DFT results

Crystal & Space group & Case & lab value & Method & Remark & Result \\
\hline
Ba3Ge4 & Immm, no. 71 & pressurized to 1.5 GPa & Ba3Ge4 (Cmmm) at ambient pressure: volume 31.12 Å³/atom (diffraction) & PET-OMAD-S (machine-learned potential) & - & cell volume per atom 28.5 Å3/atom \\
C10H20MgO12 & P-1, no. 2 & pressurized to 0.5 GPa & C10H20MgO12 (P-1) at ambient pressure: volume 8.84 Å³/atom (296 K, diffraction) & HSE06+D3(BJ) & - & cell volume per atom 8.3 Å3/atom \\
WV2Ge2Si4 & C2/m, no. 12 & - & - & MS-B86bl & - & density of states within about 0.2 eV of the Fermi energy 0.356 states/eV per atom \\
scheelite-type YVO4 & I41/a, no. 88 & -4.5% uniaxial deformation along [001] & - & rSCAN & doubtful & me* 3.34 m₀ \\
SrB2O3F2 & P31m, no. 157 & - & - & HSE06 & doubtful: it includes the strain energy of another functional's geometry & ΔEf -3.09 eV/atom \\
VFe2Al & Fm-3m, no. 225 & +1% (001) biaxial strain, out-of-plane dimension fixed & - & PBEsol & - & lowest ω_opt(Γ) (< 0 if imaginary) 223.1 cm^-1 \\
Hf3W2C2N3 & R3m, no. 160 & - & - & MACE-MPA-0 (machine-learned potential) & without LO-TO splitting & highest optical phonon frequency at Γ 543 cm^-1 \\
Hg2Cd3Te5 & R3m & - & - & HSE06 & - & computed Eg^dir 0.695 eV \\
LuGaO3 & P63/mmc, no. 194 & - & - & WC & doubtful: it includes the strain energy of another functional's geometry & ΔEf -2.77 eV/atom \\
In2Ga3N5 & R3m & -0.5% uniaxial strain along [11-20] & - & GFN1-xTB (tight binding) & - & cell volume per atom 14.4 Å3/atom \\
Pb2HfNbSe6 & P4/mmm & - & - & HSE06 & doubtful: it includes the strain energy of another functional's geometry & ΔEf -0.60 eV/atom \\
Li4Sc2Al2Se3S5 & P1, no. 1 & - & - & PBEsol & - & density 2.636 g cm⁻³; mean nearest-neighbour distance 2.360 Å; lattice parameter a 6.786 Å; b lattice parameter 6.793 Å; cell parameter along the c axis 8.138 Å; avg. NN distance at the Sc site (4 neighbors) 2.476 Å \\
Ta2NbVO10 & Cm, no. 8 & - & - & HSE06 & - & computed Eg^dir 2.506 eV \\
TaIrNi2 & P4/mmm, no. 123 & lattice parameters set to TaCoNi2 values & - & SevenNet-l3i5 (machine-learned potential) & - & elastic modulus C44 95.25 GPa; ν_VRH 0.388; longitudinal sound speed in the polycrystalline material 5.609 km/s; S-wave velocity of the polycrystalline material 2.397 km/s; elastic Debye temperature θD 349.1 K \\
TaW2Mo3Co7 & R3m & - & - & PBEsol & - & ΔEf -0.10 eV/atom \\
Na2FeH4 & Fmmm, no. 69 & 120° spiral magnetic order & - & r2SCAN & - & magnetization M 0.00 Bohr magnetons per atom \\
La2CoPt3Ge4 & P-4m2, no. 115 & nonmagnetic calculation & - & r2SCAN & doubtful: it includes the strain energy of another functional's geometry & ΔE vs. the FM-initialized calculation 372.7 meV per Co atom \\
Ru6Cd5P & Immm, no. 71 & pressurized to 20 GPa & - & HSE06 & - & cell volume per atom 14.4 Å3/atom \\
Sr2CuO2ClBr & I4mm & - & - & MACE-MPA-0 (machine-learned potential) & - & elastic modulus C44 21.12 GPa; ν_VRH 0.255; longitudinal sound speed in the polycrystalline material 4.339 km/s; S-wave velocity of the polycrystalline material 2.489 km/s; elastic Debye temperature θD 303.9 K \\
NaSrSnBiO6 & F-43m, no. 216 & - & - & WC & - & computed E_gap 0.00 eV \\
ScSnIO6 & P312, no. 149 & - & - & MS-B86bl & - & median optical excitation energy 5.189 eV \\
Sc3Hf2TaRu6 & Cmmm, no. 65 & - & - & r2SCAN & - & B0 189 GPa \\
Hf3TaP4 & P3m1, no. 156 & - & - & LDA & doubtful: it includes the strain energy of another functional's geometry & ΔEf -1.22 eV/atom \\
MgZnO2 & P3m1, no. 156 & +1.5% uniaxial deformation along [11-20] & - & LDA+U & - & cell volume per atom 11.1 Å3/atom \\
CdSiP2 & P-4m2, no. 115 & - & - & SevenNet-l3i5 (machine-learned potential) & - & cell volume per atom 21.8 Å3/atom \\
CaCu2SiTe3S & Pc & - & - & HSE06 & - & strong-absorption onset (α = 10 μm⁻¹) 2.702 eV; 589 nm reflectivity 26.01 %; RI at 589 nm 3.082; extinction coefficient at 589 nm 0.000; RI at 193 nm 2.168; extinction coefficient at 193 nm 1.822 \\
La4MoSbSe2 & P2/m, no. 10 & - & - & LDA & - & magnetization M 0.00 Bohr magnetons per atom \\
Ag3CuSe2 & R32 & -0.5% biaxial strain in the (11-20) plane & - & HSE06 & - & computed Eg^dir 0.767 eV; strain energy per atom 0.298 meV per atom; average in-plane normal stress (+ tensile, − compressive) -0.436 GPa \\
Cr3Ni & Cmmm, no. 65 & - & - & SevenNet-0 (machine-learned potential) & doubtful: it relaxed to a cell whose proportions differ from the given one's by over 8% & lowest ω_opt(Γ) (< 0 if imaginary) 71.12 cm^-1 \\
TaAg5 & P-62m, no. 189 & - & - & PET-OMat-S (machine-learned potential) & - & lowest ω_opt(Γ) (< 0 if imaginary) 66.26 cm^-1 \\
FeAu & Pm-3m, no. 221 & - & FeAu (P4/mmm): ordered moment 2.5 μB (film, for Fe) & r2SCAN & not the ground state & maximum atom-resolved spin moment 3.195 μB \\
PbZn4Te5 & I4/mmm, no. 139 & - & - & LDA & doubtful: it includes the strain energy of another functional's geometry & ΔEf -0.09 eV/atom \\